Task: estimate the DFT-PBE result for β1-PdZn (+2% uniaxial strain along [100], other dimensions held).
Answer: electronic density of states near the Fermi level (within about 0.2 eV) 0.246 states/eV per atom, Fermi velocity averaged over the Fermi surface 9.753 10⁵ m/s, strain-induced change in total energy 3.697 meV/atom and uniaxial tensile stress (negative in compression) 4.010 GPa

Q: What does DFT-r2SCAN give for the Zr-Cu compound Zr3Cu in Pm-3m (-1% uniaxial strain along [111])?
A: The electronic density of states near the Fermi level (within about 0.2 eV) is 1.216 states/eV per atom, the Fermi velocity averaged over the Fermi surface is 2.826 10⁵ m/s, the strain-induced change in total energy is 0.395 meV/atom and the uniaxial tensile stress (negative in compression) is -0.657 GPa.

Task: estimate the DFT-PBE result for Sr2AuCrO4 (strontium gold chromium oxide) in P4/mmm (remark: not the ground state; doubtful).
Answer: electronic density of states near the Fermi level (within about 0.2 eV) 0.151 states/eV per atom and near-EF spin polarization 57.99 %

Task: estimate the r²SCAN+rVV10 result for In4PO4I in C2/m (on the lattice of Bi4PO4I).
Answer: electronic density of states near the Fermi level (within about 0.2 eV) 0.225 states/eV per atom

Q: What does DFT-PBEsol give for molybdenum monoarsenide in I41md?
A: The electronic density of states near the Fermi level (within about 0.2 eV) is 0.705 states/eV per atom, the Fermi velocity averaged over the Fermi surface is 3.414 10⁵ m/s, the Hill shear modulus is 90.48 GPa, the aggregate Young's modulus Y (VRH) is 236.6 GPa, the elastic constant C11 is 323.2 GPa and the elastic constant C12 is 172.9 GPa.

Q: What does DFT-PBE give for the Ta-Mo compound TaMo2 in I4/mmm?
A: The electronic density of states near the Fermi level (within about 0.2 eV) is 0.431 states/eV per atom and the Fermi velocity averaged over the Fermi surface is 7.613 10⁵ m/s.

Q: What does DFT-PBEsol give for MoGe in P213 (-1% biaxial strain in the (001) plane)?
A: The electronic density of states near the Fermi level (within about 0.2 eV) is 0.721 states/eV per atom, the strain-induced change in total energy is 4.141 meV/atom and the direction-averaged in-plane stress σip (positive for tension) is -4.313 GPa.

Q: What does DFT-PBE give for HfNbN2 (hafnium niobium nitride) in P-6m2 (at 5 GPa)?
A: The electronic density of states near the Fermi level (within about 0.2 eV) is 0.342 states/eV per atom and the Fermi velocity averaged over the Fermi surface is 4.608 10⁵ m/s.

Q: What does DFT-PBEsol give for bismuth chromite in P4mm (at 6 GPa) (remark: doubtful)?
A: The electronic density of states near the Fermi level (within about 0.2 eV) is 0.082 states/eV per atom and the near-EF spin polarization is 80.38 %.

Q: What does DFT-PBE give for Ti2NTe in Pmm2 (on the lattice of Hf2NTe)?
A: The electronic density of states near the Fermi level (within about 0.2 eV) is 0.806 states/eV per atom, the near-EF spin polarization is -7.48 % and the largest local magnetic moment (spin contribution) is 0.410 μB.

Q: What does PBEsol+U give for neodymium cuprate in I4/mmm (+0.75% biaxial strain in the (001) plane)?
A: The electronic density of states near the Fermi level (within about 0.2 eV) is 1.161 states/eV per atom, the near-EF spin polarization is 94.11 % and the largest local magnetic moment (spin contribution) is 2.760 μB.
Measurements on unstrained Nd2CuO4 (I4/mmm) find an ordered moment of 1.3 μB (for Nd, 0.4 K, neutron diffraction).

Task: estimate the DFT-r2SCAN result for TaWMoN3 (tantalum tungsten molybdenum nitride) in R3 (+0.75% biaxial strain in the (0001) plane).
Answer: electronic density of states near the Fermi level (within about 0.2 eV) 0.483 states/eV per atom, strain-induced change in total energy 2.291 meV/atom and direction-averaged in-plane stress σip (positive for tension) 4.843 GPa

Task: estimate the DFT-PBE result for CoPdGeSi in Pmn21.
Answer: electronic density of states near the Fermi level (within about 0.2 eV) 0.338 states/eV per atom

Q: What does PBE+D3(BJ) give for LaYTe6 (lanthanum yttrium telluride) in Amm2 (remark: doubtful)?
A: The electronic density of states near the Fermi level (within about 0.2 eV) is 0.250 states/eV per atom.

Q: What does DFT-r2SCAN give for Pt6GaAl in P4/mmm (at 1.5 GPa)?
A: The electronic density of states near the Fermi level (within about 0.2 eV) is 0.626 states/eV per atom.

Task: estimate the DFT-PBEsol result for MoCSi in I4mm (-1.6% biaxial strain in the (001) plane).
Answer: electronic density of states near the Fermi level (within about 0.2 eV) 0.412 states/eV per atom, Fermi velocity averaged over the Fermi surface 4.913 10⁵ m/s, strain-induced change in total energy 7.010 meV/atom and direction-averaged in-plane stress σip (positive for tension) -6.315 GPa

Q: What does PW91 give for A7 antimony (remark: doubtful)?
A: The electronic density of states near the Fermi level (within about 0.2 eV) is 0.083 states/eV per atom.

Task: estimate the DFT-PBEsol result for Na2ScBiSb (sodium scandium bismuth antimonide) in P4/nmm.
Answer: electronic density of states near the Fermi level (within about 0.2 eV) 0.812 states/eV per atom

Task: estimate the DFT-PBEsol result for SrTiNi2Sb2 in R3m.
Answer: electronic density of states near the Fermi level (within about 0.2 eV) 0.324 states/eV per atom

Task: estimate the DFT-r2SCAN result for Nb2CSi in Pmc21.
Answer: electronic density of states near the Fermi level (within about 0.2 eV) 0.340 states/eV per atom

Task: estimate the DFT-r2SCAN result for fluorite-type purple plague (+1% uniaxial strain along [111], other dimensions held).
Answer: electronic density of states near the Fermi level (within about 0.2 eV) 0.295 states/eV per atom, Fermi velocity averaged over the Fermi surface 11.18 10⁵ m/s, strain-induced change in total energy 1.102 meV/atom and uniaxial tensile stress (negative in compression) 1.920 GPa

Task: estimate the TPSS result for Pt3TeSe5 in P3m1 (+0.8% biaxial strain in the (0001) plane) (remark: doubtful).
Answer: electronic density of states near the Fermi level (within about 0.2 eV) 0.338 states/eV per atom

Task: estimate the DFT-PBEsol result for the Ag-Al compound AgAl in P-6m2.
Answer: electronic density of states near the Fermi level (within about 0.2 eV) 0.248 states/eV per atom and Fermi velocity averaged over the Fermi surface 10.15 10⁵ m/s

Q: What does PBE+D3(BJ) give for bismuth disulfide in P-3m1 (remark: doubtful: it relaxed to a cell whose proportions differ from the given one's by over 8%)?
A: The electronic density of states near the Fermi level (within about 0.2 eV) is 0.585 states/eV per atom, the Fermi velocity averaged over the Fermi surface is 5.984 10⁵ m/s and the relative total energy (C2/m phase taken as zero) is 234.3 meV/atom.

Task: estimate the DFT-PBEsol result for Sc2AgGeN4 in P-6m2 (+2.25% shear strain between [0001] and [11-20]) (remark: doubtful).
Answer: electronic density of states near the Fermi level (within about 0.2 eV) 0.202 states/eV per atom

Task: estimate the DFT-PBE result for PbSnBi2 in P3m1.
Answer: electronic density of states near the Fermi level (within about 0.2 eV) 0.292 states/eV per atom

Task: estimate the rSCAN result for HfNbCN in R3m (on the lattice of TiNbCN).
Answer: electronic density of states near the Fermi level (within about 0.2 eV) 0.285 states/eV per atom and Fermi velocity averaged over the Fermi surface 7.445 10⁵ m/s

Q: What does DFT (LDA) give for VNbCSi in R3m (-0.5% biaxial strain in the (0001) plane)?
A: The electronic density of states near the Fermi level (within about 0.2 eV) is 0.927 states/eV per atom and the Fermi velocity averaged over the Fermi surface is 3.385 10⁵ m/s.

Q: What does DFT-PBE give for TiWSi4 (titanium tungsten silicide) in Amm2?
A: The electronic density of states near the Fermi level (within about 0.2 eV) is 0.562 states/eV per atom.

Task: estimate the WC result for CoNi3GeSi3 in Pm.
Answer: electronic density of states near the Fermi level (within about 0.2 eV) 0.278 states/eV per atom

Task: estimate the PW91 result for niobium carbide in P63/mmc.
Answer: electronic density of states near the Fermi level (within about 0.2 eV) 0.467 states/eV per atom and Fermi velocity averaged over the Fermi surface 5.772 10⁵ m/s

Q: What does PW91 give for a 2D slab of TaTiS2Se2?
A: The electronic density of states near the Fermi level (within about 0.2 eV) is 0.790 states/eV per atom.